Simulation summary

Ca8Pd6CuAg (Fmm2), -4.5% biaxial strain in the (100) plane, other dimensions held by DFT (r2SCAN) -> mean distance to the nearest neighbour 2.761 Å, shortest distance from Cu to its first shell of neighbours 2.505 Å, longest distance from Cu to its first shell of neighbours 2.505 Å
CrVO4-type PVO₄ (Cmcm), AFM ↑↓↑↓ by DFT-PBEsol -> largest spin moment on one atom 1.793 μB, energy relative to the parallel start -17.16 meV per V atom [measured: PVO4 (Cmcm): ordered moment = 0.8 μB (for V, at 2 K, by neutron diffraction, on a powder)]
SnSi₅N₈ (Pm), +6.75% [010]/[001] shear strain by DFT-PBEsol -> mean electron mass 0.50 electron masses
IrNi₄CuAl₄ (Cm), -3% biaxial strain parallel to (100) by DFT-PBEsol -> density of states within about 0.2 eV of the Fermi level 0.348 states/eV per atom, energy relative to the unstrained cell 23.70 meV/atom, mean in-plane stress, positive in tension -11.00 GPa
HfTaSe₄ (P-3m1), fixed TaPtSe₄ cell by DFT (LDA) -> density of states within about 0.2 eV of the Fermi level 0.432 states/eV per atom
BeZn₃TeS₃ (Amm2) by PET-OMAD-S+D3(BJ) (machine-learned potential) -> bulk modulus 76 GPa
Zr₃HfCN₃ (P4/mmm) by DFT (r2SCAN) -> energy of formation -1.76 eV per atom
C₇H₁₆F₃NO₃S (P-1), pressurized to 0.5 GPa by HSE06+D3 -> mean electron mass 1.09 electron masses